Calculated properties

| crystal | symmetry | theory | remark | result | lab value |
|---|---|---|---|---|---|
| C15 HfCo2 | Fd-3m | MACE-MPA-0 (a learned potential that was trained on PBE), at its own relaxed structure and not DFT's | - | enthalpy of formation -0.37 eV per atom | formation enthalpy = -118.2 kJ/mol (298 K, direct synthesis calorimetry) |
| Ta2AlC MAX phase | - | SCAN | without LO-TO splitting | ω_max(Γ) 672 cm-1 | - |
| gahnite (zinc aluminate) | - | BLYP | - | elastic constant C33 266 GPa; elastic constant C44 138 GPa; elastic constant C66 138 GPa | C44 = 139 GPa (spinel, single crystal, 298 K, Brillouin scattering) |
| alpha-germanium | - | LDA | the same as without the splitting, since it has no polar mode | highest Γ-point phonon frequency including LO-TO splitting 291 cm-1 | zone-centre LO phonon = 9.02 THz (diamond) |
| ilmenite nickel titanium oxide | R-3, no. 148 | vdW-DF3-opt2 | - | cell volume per atom 10.0 Å³/atom | volume = 10.08 Å³/atom (diffraction) |
| B2 MgAg | - | revPBE | - | elastic constant C33 74.4 GPa; elastic constant C44 45.5 GPa; elastic constant C66 45.5 GPa | C44 = 51.7 GPa (beta', single crystal, 77 K) |
| tetragonal TiRh | - | revTPSS | - | longitudinal sound speed cl 5.79 km s⁻¹; S-wave velocity VS 2.61 km s⁻¹; Debye temperature 359 K | TiRh (phase not stated): Debye temperature = 383 K (calorimetric) |
| Tl3CuNb2Se12 | P21/c, no. 14 | PBE+D3 | D3 may have made this false | enthalpy of formation -0.43 eV per atom | - |
| Pb5Ge3O11 | P3 | r2SCAN0 | - | isotropic shear modulus 23.9 GPa; effective isotropic Young modulus Y 59.1 GPa; Poisson coefficient ν in the isotropic approximation 0.235; elastic constant C11 70.7 GPa; elastic constant C12 25.7 GPa; elastic constant C13 14.5 GPa | shear modulus = 23.82 GPa (trigonal, single crystal, 298 K, Hill average of single-crystal constants, adiabatic, ultrasonic pulse), Poisson's ratio = 0.248 (trigonal, single crystal, 298 K, Hill average of single-crystal constants, adiabatic, resonance), C11 = 68 GPa (298 K, ultrasonic), C12 = 25.7 GPa (298 K, ultrasonic), C13 = 18.9 GPa (298 K, ultrasonic) |
| jadarite (NaLiHSiB3O8) | - | r2SCAN+D4 | - | bulk modulus K 59 GPa | - |
| beryl (Be3Al2Si6O18) | - | vdW-DF3-opt2 | - | elastic constant C33 269 GPa; elastic constant C44 60.3 GPa; elastic constant C66 83.2 GPa | C33 = 265 GPa (beryl), C44 = 66.1 GPa (hexagonal, single crystal, 298 K), C66 = 86.6 GPa (beryl, single crystal, bending and twisting rods) |
| Sr5Nb4O15 | P-3c1, no. 165 | revPBE+D3 | - | ε(0) 72.4 | static permittivity = 40 (polycrystal, 93% dense, microwave resonator) |
| rutile iridium dioxide | - | PET-MAD (a learned potential that was trained on r2SCAN), at its own relaxed structure and not DFT's | - | enthalpy of formation -0.95 eV per atom | formation enthalpy = -57.7 kcal/mol (TiO2 type, 298 K) |
| trigonal trimagnesium dibismuthide | - | AM05 | - | isotropic shear modulus 16.3 GPa; effective isotropic Young modulus Y 42.8 GPa; Poisson coefficient ν in the isotropic approximation 0.317; elastic constant C11 63.1 GPa; elastic constant C12 34.1 GPa; elastic constant C13 22.3 GPa | shear modulus = 13.4 GPa (resonant ultrasound spectroscopy), Young's modulus = 36 GPa (by resonant ultrasound spectroscopy) |
| B2 LuIr | Pm-3m, no. 221 | r2SCAN | - | cell length a 3.347 angstrom | a = 3.33 Å (CsCl type) |
| filled skutterudite LaRu4Sb12 | - | HSE06 | - | isotropic shear modulus 58.8 GPa; effective isotropic Young modulus Y 150 GPa; Poisson coefficient ν in the isotropic approximation 0.275; elastic constant C11 222 GPa; elastic constant C12 55.8 GPa; elastic constant C13 55.8 GPa | C11 = 167.6 GPa (single crystal, 77 K, ultrasound) |
| La2O2Te (lanthanum oxytelluride) | I4/mmm, no. 139 | B3LYP | - | theoretical Eg 3.21 eV | - |
| Mo2S3 (dimolybdenum trisulfide) | P21/m, no. 11 | PBEsol | - | cell volume per atom 15.9 Å³/atom | volume = 16.48 Å³/atom (diffraction) |
| Os | P63/mmc | HSE06 | - | elastic constant C33 954 GPa; elastic constant C44 302 GPa; elastic constant C66 295 GPa | C33 = 819.9 GPa (single crystal, 300 K), C44 = 259.2 GPa (single crystal, 300 K), C66 = 268 GPa (single crystal) |
| β-manganese monosulfide | - | SCAN | - | μ_spin(Mn) 4.11 Bohr magnetons | ordered moment = 5 μB (β, for Mn, 4.7 K) |
| Tl2S | R3 | rev-vdW-DF2 | - | cell volume per atom 30.0 Å³/atom | volume = 28.71 Å³/atom (diffraction) |
| gamma titanium monoaluminide | - | BEEF-vdW | - | μ_spin(Ti) 0.00 Bohr magnetons | - |
| wolframite-type magnesium molybdate | - | revPBE | - | ion-clamped dielectric constant 4.67 | - |
| Ba2ZnSi2O7 | C2/c, no. 15 | PBEsol | of the electrons alone, at long wavelengths | refraction index 1.80; birefringence 0.0280 | - |